[DFT-PBEsol] barium lead titanium oxide (Ba2PbTiO6) (Fm-3m): atomic volume = 14 A^3/atom
[DFT-PBEsol] titanium molybdenum nitride (TiMo3N4) (P2/m), -0.8% (100) biaxial strain: atomic volume = 10 A^3/atom
[PBE+U] holmium bismuth vanadium oxide (Ho3Bi3V2O14) (R-3m): atomic volume = 14 A^3/atom
[DFT (LDA)] MgAl2H8 (P-3m1): atomic volume = 12 A^3/atom
[SevenNet-0 (machine-learned potential)] ordered PbHf0.5Ti0.5O3 (P4mm): atomic volume = 14 A^3/atom
[DFT-PBE] zinc-blende CdSe (F-43m), at 2 GPa: atomic volume = 28 A^3/atom [measured: CdSe (P63mc) at ambient pressure: volume = 28.05 Å³/atom (diffraction)]
[GFN1-xTB (tight binding)] PbSe (Cmcm), +2.4% uniaxial strain along [100] (remark: doubtful: it relaxed to a cell whose proportions differ from the given one's by over 8%): atomic volume = 26 A^3/atom [measured: unstrained PbSe (Fm-3m): volume = 28.67 Å³/atom (298 K, diffraction)]
[PW91] ordered Sn0.5Ge0.5 (F-43m): atomic volume = 30 A^3/atom
[PET-OMAD-S (machine-learned potential)] Sr2OCl2 (Cmmm), at 6 GPa: atomic volume = 21 A^3/atom
[DFT-PBE] AlBiAsSb (R3m): atomic volume = 27 A^3/atom
[DFT-PBE] BiSrNO2 (I4/mcm), at 7.5 GPa: atomic volume = 15 A^3/atom
[DFT-PBEsol] hafnium oxide (HfO2) (P3121): atomic volume = 24 A^3/atom [measured: HfO2 (P21/c): volume = 11.53 Å³/atom (diffraction)]
[GFN1-xTB (tight binding)] ordered Ge0.25Si0.75 (P2/m), +2.4% (001) biaxial strain: atomic volume = 23 A^3/atom
[PW91] scandium aluminate (ScAlO3) (R3c): atomic volume = 10 A^3/atom [measured: ScAlO3 (Pnma): volume = 9.30 Å³/atom (293 K, diffraction)]
[rigid-ion Morse (force field)] Ba2ZrTiO6 (P4/mmm), -1.2% uniaxial strain along [100]: atomic volume = 14 A^3/atom
[MACE-MPA-0 (machine-learned potential)] cesium rubidium fluoride (Cs2RbF3) (I4/mmm): atomic volume = 27 A^3/atom
[DFT-PBE] KS4Cl (F-43m), at 4.5 GPa: atomic volume = 29 A^3/atom
[PET-MAD-S 1.6 (machine-learned potential)] titanium cobalt germanide (Ti4Co7Ge6) (Im-3m), uniaxially strained by +2% along [111]: atomic volume = 13 A^3/atom
[MACE-MPA-0 (machine-learned potential)] hcp Ni (P63/mmc), +0.8% uniaxial strain along [1-100]: atomic volume = 11 A^3/atom [measured: unstrained Ni (Fm-3m): volume = 10.94 Å³/atom (293 K, diffraction)]
[DFT-PBEsol] indium yttrium scandium nitride (In4YSc3N8) (P3m1): atomic volume = 15 A^3/atom
[DFT-PBEsol] TiTa intermetallic (P3m1): atomic volume = 17 A^3/atom
[PET-MAD-S 1.6 (machine-learned potential)] rubidium lead cadmium chloride (Rb2PbCdCl6) (P4/mmm): atomic volume = 32 A^3/atom
[PET-OMat-S (machine-learned potential)] ordered Si0.5Ge0.5 (P3m1): atomic volume = 22 A^3/atom
[MEAM (force field)] molybdenum (Mo) (Im-3m), at 1.5 GPa: atomic volume = 15 A^3/atom [measured: Mo (Im-3m) at ambient pressure: volume = 15.57 Å³/atom (diffraction)]